Simulation summary

Q: What does DFT (PBEsol) give for Sr2ZrPbS6 (P-3m1) (at 4.5 GPa)?
A: The a-axis lattice constant is 6.557 angstrom, the c-axis length is 5.906 angstrom, the mass per unit volume is 5.028 g/cm3 and the mean nearest-neighbor separation is 2.697 angstrom.

Q: What does DFT (PBE) give for orthorhombic TiTaSi4 (F222) (uniaxially strained by -0.8% along [100])?
A: The a-axis lattice constant is 4.779 angstrom, the unit-cell parameter b is 8.345 angstrom, the c-axis length is 8.635 angstrom, the mass per unit volume is 6.580 g/cm3, the mean nearest-neighbor separation is 2.546 angstrom and the d_min(Ta–first shell) is 2.594 angstrom.

Task: estimate the PBE+D3(BJ) result for trigonal InGa3Se2S2 (P3m1) (at 3 gigapascals).
Answer: a-axis lattice constant 3.690 angstrom, c-axis length 15.29 angstrom, mass per unit volume 5.029 g/cm3, mean nearest-neighbor separation 2.434 angstrom, d_min(Se–first shell) 2.451 angstrom and longest Se bond length in the first coordination shell 2.451 angstrom

Task: estimate the DFT (PBEsol) result for Nb3CrN4 (Imm2) (at 6 GPa).
Answer: a-axis lattice constant 2.871 angstrom, unit-cell parameter b 11.10 angstrom, c-axis length 4.943 angstrom, mass per unit volume 8.154 g/cm3, mean nearest-neighbor separation 2.125 angstrom and d_min(Nb–first shell) 2.130 angstrom

When unstrained ZnMn2O4 (hetaerolite, I41/amd) is measured, the density is 5.2 g/cm³.
Task: estimate the DFT (PBE) result for ZnMn2O4 (Imma) (+1% biaxial strain in the (001) plane).
Answer: a-axis lattice constant 5.924 angstrom, unit-cell parameter b 6.032 angstrom, c-axis length 8.606 angstrom, mass per unit volume 5.167 g/cm3, mean nearest-neighbor separation 1.963 angstrom and d_min(O–first shell) 1.915 angstrom

Task: estimate the DFT (PBEsol) result for trigonal InGa4AlN6 (P3m1).
Answer: a-axis lattice constant 3.222 angstrom, c-axis length 15.83 angstrom, mass per unit volume 5.889 g/cm3 and mean nearest-neighbor separation 1.945 angstrom

Q: What does DFT (PBEsol) give for rhombohedral PbAl2SnO6 (R32) (at 7.5 gigapascals)?
A: The a-axis lattice constant is 5.234 angstrom, the c-axis length is 12.89 angstrom, the mass per unit volume is 7.748 g/cm3, the mean nearest-neighbor separation is 1.952 angstrom and the ⟨d⟩ from the Pb site to its 12 NNs is 2.653 angstrom.

Task: estimate the DFT (PBE) result for ZrCrP (Pnma).
Answer: a-axis lattice constant 6.405 angstrom, unit-cell parameter b 3.704 angstrom and c-axis length 7.580 angstrom

As measured, WMoC2 (P63/mmc) has a = 2.907, c = 11.372 Å (hexagonal P6_3/mmc, ceramic, X-ray diffraction).
Task: estimate the DFT (PBEsol) result for hexagonal WMoC2 (P63/mmc).
Answer: a-axis lattice constant 2.896 angstrom, c-axis length 11.34 angstrom, mass per unit volume 12.24 g/cm3, mean nearest-neighbor separation 2.186 angstrom, d_min(W–first shell) 2.206 angstrom and longest W bond length in the first coordination shell 2.206 angstrom

Q: What does DFT (PBEsol) give for trigonal GaAlNAs (P3m1) (biaxially strained by +1% in the (0001) plane)?
A: The a-axis lattice constant is 3.596 angstrom, the c-axis length is 5.957 angstrom, the mass per unit volume is 4.620 g/cm3, the mean nearest-neighbor separation is 2.065 angstrom, the d_min(Ga–first shell) is 2.141 angstrom and the longest Ga bond length in the first coordination shell is 2.141 angstrom.

Measurements on CsCuBr3 (C2221) find a = 7.666, b = 12.776, c = 12.653 Å (diffraction, on the paper's own axes).
Task: estimate the r2SCAN meta-GGA result for CsCuBr3 (C2221) (-1.5% biaxial strain in the (010) plane).
Answer: a-axis lattice constant 7.583 angstrom, unit-cell parameter b 12.92 angstrom, c-axis length 12.53 angstrom, mass per unit volume 4.720 g/cm3, mean nearest-neighbor separation 2.662 angstrom and d_min(Cu–first shell) 2.373 angstrom

Task: estimate the DFT (PBE) result for tetragonal Hg4ZnTe5 (I-4m2) (biaxially strained by +1.5% in the (110) plane).
Answer: a-axis lattice constant 4.636 angstrom, c-axis length 33.34 angstrom, mass per unit volume 6.984 g/cm3, mean nearest-neighbor separation 2.840 angstrom, d_min(Zn–first shell) 2.734 angstrom and longest Zn bond length in the first coordination shell 2.734 angstrom

Task: estimate the DFT (PBE) result for AgInBi2 (Immm) (-2% biaxial strain in the (001) plane).
Answer: a-axis lattice constant 3.470 angstrom, unit-cell parameter b 4.584 angstrom, c-axis length 14.25 angstrom, mass per unit volume 9.387 g/cm3, mean nearest-neighbor separation 2.996 angstrom and d_min(Bi–first shell) 3.118 angstrom

Task: estimate the DFT (PBEsol) result for tetragonal InAlP2 (P-4m2) (biaxially strained by +1% in the (001) plane).
Answer: a-axis lattice constant 4.051 angstrom, c-axis length 11.21 angstrom, mass per unit volume 3.680 g/cm3, mean nearest-neighbor separation 2.444 angstrom, d_min(Al–first shell) 2.393 angstrom and longest Al bond length in the first coordination shell 2.404 angstrom

Q: What does DFT (PBEsol) give for monoclinic PtNi3Ge2Si2 (Pm) (uniaxially strained by +3% along [001])?
A: The a-axis lattice constant is 5.292 angstrom, the unit-cell parameter b is 3.411 angstrom, the c-axis length is 5.958 angstrom, the mass per unit volume is 8.842 g/cm3, the mean nearest-neighbor separation is 2.332 angstrom and the d_min(Ni–first shell) is 2.296 angstrom.

Measurements on SiO2 (amorphous, fused quartz) find a density of 2200 kg/m³ (298 K).
Task: estimate the DFT (PBE) result for orthorhombic silicon dioxide (Pna21).
Answer: a-axis lattice constant 5.136 angstrom, unit-cell parameter b 7.129 angstrom, c-axis length 5.098 angstrom, mass per unit volume 2.138 g/cm3 and mean nearest-neighbor separation 1.625 angstrom

Task: estimate the DFT (PBEsol) result for tetragonal Sr2HfTiO6 (P4/mmm) (at 8 gigapascals).
Answer: a-axis lattice constant 5.578 angstrom, c-axis length 3.978 angstrom, mass per unit volume 6.676 g/cm3, mean nearest-neighbor separation 2.111 angstrom, d_min(Sr–first shell) 2.789 angstrom and longest Sr bond length in the first coordination shell 2.801 angstrom

Task: estimate the DFT (PBE) result for CoAg (R-3m) (at 6 GPa).
Answer: a-axis lattice constant 2.683 angstrom, c-axis length 13.43 angstrom, mass per unit volume 9.924 g/cm3, mean nearest-neighbor separation 2.683 angstrom, d_min(Ag–first shell) 2.683 angstrom and longest Ag bond length in the first coordination shell 2.723 angstrom

Task: estimate the r2SCAN meta-GGA result for trigonal SnGeCO (P3m1).
Answer: a-axis lattice constant 3.684 angstrom, c-axis length 5.246 angstrom, mass per unit volume 5.908 g/cm3 and mean nearest-neighbor separation 2.100 angstrom

Task: estimate the DFT (PBEsol) result for rhombohedral Ti5W3C4 (R3m) (biaxially strained by -1% in the (0001) plane).
Answer: a-axis lattice constant 2.984 angstrom, c-axis length 57.94 angstrom, mass per unit volume 9.355 g/cm3, mean nearest-neighbor separation 2.086 angstrom, d_min(Ti–first shell) 2.059 angstrom and longest Ti bond length in the first coordination shell 2.092 angstrom

Q: What does r2SCAN meta-GGA give for monoclinic SnSi5 (P21/m) (biaxially strained by +1% in the (001) plane)?
A: The a-axis lattice constant is 5.681 angstrom, the unit-cell parameter b is 4.010 angstrom, the c-axis length is 11.89 angstrom, the mass per unit volume is 3.178 g/cm3, the mean nearest-neighbor separation is 2.392 angstrom and the d_min(Si–first shell) is 2.345 angstrom.

Q: What does DFT-LDA give for trigonal HfVTiO6 (P3m1) (at 10 gigapascals)?
A: The a-axis lattice constant is 3.388 angstrom, the c-axis length is 8.107 angstrom, the mass per unit volume is 7.694 g/cm3 and the mean nearest-neighbor separation is 1.999 angstrom.

Task: estimate the DFT (PBE) result for TiRuIr2O8 (Cmm2) (-0.8% uniaxial strain along [010]).
Answer: a-axis lattice constant 6.449 angstrom, unit-cell parameter b 6.442 angstrom, c-axis length 6.247 angstrom, mass per unit volume 8.464 g/cm3, mean nearest-neighbor separation 1.970 angstrom and d_min(O–first shell) 1.955 angstrom

When Cu3AsS4 (Pmn21) is measured, a = 7.399, b = 6.428, c = 6.145 Å (diffraction, on the paper's own axes). When unstrained Cu3AsS4 (enargite, Pmn21) is measured, the density is 4.4 g/cm³ (mineral, specific gravity).
Task: estimate the DFT (PBE) result for orthorhombic Cu3AsS4 (Pmn21) (biaxially strained by +1% in the (001) plane).
Answer: a-axis lattice constant 7.538 angstrom, unit-cell parameter b 6.538 angstrom, c-axis length 6.144 angstrom, mass per unit volume 4.319 g/cm3, mean nearest-neighbor separation 2.295 angstrom and d_min(As–first shell) 2.295 angstrom